Calculated properties

Task: estimate the r²SCAN result for hexagonal YFe3CoB (yttrium iron cobalt boride) (space group P6/mmm, #191).
Answer: volume 13.2 Å³ per atom

Q: What does vdW-DF3-opt2 give for AgAuTe4 (space group P2/c)?
A: The volume is 27.9 Å³ per atom.
As measured, it has a volume of 27.81 Å³/atom (diffraction).

Q: What does r²SCAN give for WMoTe4 (space group P-6m2)?
A: The net magnetic moment is 0.00 μB per atom.

Q: What does r²SCAN give for cubic Rb2LiLaH6 (rubidium lithium lanthanum hydride) (space group Fm-3m, #225) (no spin)?
A: The volume is 18.3 Å³ per atom.

Task: estimate the r²SCAN result for hexagonal NaGaGe (sodium gallium germanide) (space group P63/mmc, #194).
Answer: computed band gap 0.51 eV

Task: estimate the r²SCAN result for InTe (space group Fm-3m).
Answer: formation energy -0.39 eV per atom
Experiment gives InTe (I4/mcm) a formation enthalpy of -71.2 kJ/mol (298.15 K, direct synthesis in a calorimetric bomb).

Task: estimate the r2SCAN+rVV10 result for corundum-type gallium sesquioxide.
Answer: volume 9.6 Å³ per atom
When Ga2O3 (C2/m) is measured, the volume is 10.44 Å³/atom (273 K, diffraction).

Q: What does r²SCAN give for monoclinic Ni2CoSe4 (nickel cobalt selenide) (space group C2/m, #12)?
A: The density is 6.99 g/cm³, the energy above competing phases is 69 meV/atom, the cohesive energy is 3.76 eV/atom and the states at Fermi level is 0.37 per eV per atom.

Task: estimate the r²SCAN result for Tl2FeVS4 (space group P4222).
Answer: net magnetic moment 0.00 μB per atom

Task: estimate the PBE0 result for monoclinic RbF3 (rubidium fluoride) (space group C2/m, #12).
Answer: net magnetic moment 0.25 μB per atom

Task: estimate the r²SCAN result for monoclinic La2AlMoO6 (lanthanum aluminum molybdenum oxide) (space group P21/c, #14).
Answer: computed least direct gap 1.56 eV

Q: What does r2SCAN+rVV10 give for triclinic anhydrous magnesium perchlorate (Mg(ClO4)2) (space group P-1, #2)?
A: The formation energy is -0.58 eV per atom.
In experiments on Mg(ClO4)2 (P21/c), the formation enthalpy is -135.97 kcal/mol (298 K).